Simulation summary

Compound & Space group & Case & Functional & Remark & Result & measured \\
\hline
Zr2In2N & R-3m & - & DFT (r2SCAN) & without LO-TO splitting & top zone-centre optical mode 508 cm-1 & - \\
AuRbF$_{6}$ & R$\bar{3}$m, rhombohedral & lattice fixed to that of CsAuF$_{6}$ & DFT (LDA) & - & lowest ω$_{opt}$(Γ) (< 0 if imaginary) -49.98 cm-1 & - \\
pyrite-type RuS$_{2}$ & Pa$\bar{3}$, cubic & at p = 3 GPa & DFT (r2SCAN) & - & K$_{0}$ 198 GPa & - \\
Mn$_{2}$TiS$_{6}$ & P$\bar{3}$m1, trigonal & - & DFT (LDA) & - & magnetic moment 0.64 μB/atom & - \\
Pt4Pd6LiAu & I4/mmm & - & TM & doubtful: it includes the strain energy of another functional's geometry & E$_{f}$ -0.10 eV atom⁻¹ & - \\
AgLi$_{3}$Sr$_{4}$As$_{4}$ & Imm2, orthorhombic & - & DFT-PBEsol & - & E$_{f}$ -0.98 eV atom⁻¹ & - \\
LiCsGeF$_{6}$ & P312, trigonal & (0001) plane strained biaxially by +3%, remaining dimensions unchanged & hybrid DFT (HSE06) & without LO-TO splitting & top zone-centre optical mode 605 cm-1 & - \\
SnSb & R3m & on the lattice of BiSb & hybrid DFT (HSE06) & - & computed energy gap 0.00 eV & unstrained SnSb (alloy, R-3m): band gap = 0 eV (metallic, no gap) \\
Ti5Mn3Ge4 & C2/m & - & mBEEF & doubtful & magnetic moment 0.42 μB/atom & - \\
Ge$_{3}$Si$_{6}$C & Cm, monoclinic & - & GFN1-xTB (tight binding) & - & Voigt–Reuss–Hill shear modulus 40.49 GPa; Young's modulus (Voigt–Reuss–Hill average) 105.4 GPa; isotropic Poisson ratio (VRH) 0.302; H$_{V}$ (empirical estimate) 6.114 GPa; polycrystalline longitudinal sound velocity 6.645 km s⁻¹ & - \\
SnAu$_{2}$Ti & P4/mmm, tetragonal & - & DFT (r2SCAN) & - & density of states within about 0.2 eV of the Fermi energy 0.658 states/eV per atom; mean Fermi velocity ⟨v$_{F}$⟩ 4.104 10⁵ m/s; polarization-averaged intraband plasma energy 4.382 eV; ħω_p,ab 4.125 eV; Drude plasma energy ħω_p along the c axis 4.854 eV; direction-averaged ρλ 12.03 10⁻¹⁶ Ω m² & - \\
Au$_{2}$MgLi & Cmmm, orthorhombic & - & OFR2 & - & density of states within about 0.4 eV of the Fermi energy 0.266 states/eV per atom & - \\
AlInTi$_{4}$C$_{2}$ & P$\bar{6}$m2, hexagonal & - & DFT (LDA) & - & density of states within about 0.2 eV of the Fermi energy 0.326 states/eV per atom & - \\
NaCs$_{3}$S & Pm$\bar{3}$m, cubic & - & DFT-PBEsol & doubtful & total (electronic + ionic) dielectric constant 19.5 & - \\
V2MoCo9 & P-3m1 & - & DFT-PBEsol & - & E$_{f}$ -0.16 eV atom⁻¹ & - \\
LaCa$_{2}$C$_{2}$ & R$\bar{3}$m, rhombohedral & - & r2SCAN+D3(BJ) & - & density of states within about 0.2 eV of the Fermi energy 1.522 states/eV per atom & - \\
CrHfSi$_{2}$C$_{4}$ & P3m1, trigonal & - & MACE-MPA-0 (machine-learned potential) & - & E$_{f}$ 0.06 eV atom⁻¹ & - \\
TiAs & P6$_{3}$/mmc, hexagonal & under uniaxial strain of +1.5% in the [11$\bar{2}$0] direction & DFT (LDA) & - & computed energy gap 0.00 eV & - \\
NaCl-type MgTe & - & at p = 1 GPa & DFT (r2SCAN) & - & directionally averaged lattice thermal conductivity κ$_{L}$ at 300 K 6.168 W m⁻¹ K⁻¹; direction-averaged lattice contribution to the thermal conductivity at 300 K with every element isotopically pure 6.290 W m⁻¹ K⁻¹ & - \\
Sc$_{2}$SrO$_{4}$ & Ama2, orthorhombic & (010) plane strained biaxially by +1%, remaining dimensions unchanged & rigid-ion Morse (force field) & - & E$_{strain}$ 1.258 meV per atom; average in-plane stress (tensile positive) 1.067 GPa & - \\
Cu2InGa & P4/mmm & - & DFT (r2SCAN) & - & E$_{f}$ 0.09 eV atom⁻¹ & - \\
WZrGe & P$\bar{6}$2m, hexagonal & - & hybrid DFT (HSE06) & - & density of states within about 0.2 eV of the Fermi energy 0.790 states/eV per atom & - \\
GaZnSrGe$_{2}$ & I$\bar{4}$m2, tetragonal & - & DFT (r2SCAN) & - & product of resistivity and electron mean free path in the ab plane 15.87 10⁻¹⁶ Ω m²; c-axis resistivity–mean free path product 39.83 10⁻¹⁶ Ω m²; isotropic Poisson ratio (VRH) 0.355 & - \\
ScY$_{2}$Mg$_{3}$ & P4/mmm, tetragonal & - & DFT-PBEsol & - & product of resistivity and electron mean free path in the ab plane 11.56 10⁻¹⁶ Ω m²; c-axis resistivity–mean free path product 14.08 10⁻¹⁶ Ω m²; isotropic Poisson ratio (VRH) 0.286 & - \\